Simulation summary

## CaAl4O7 (space group C2/c)
r²SCAN results
incompressibility: 123 GPa
expt.: bulk modulus = 123 GPa (single crystal, high-pressure synchrotron single-crystal X-ray diffraction)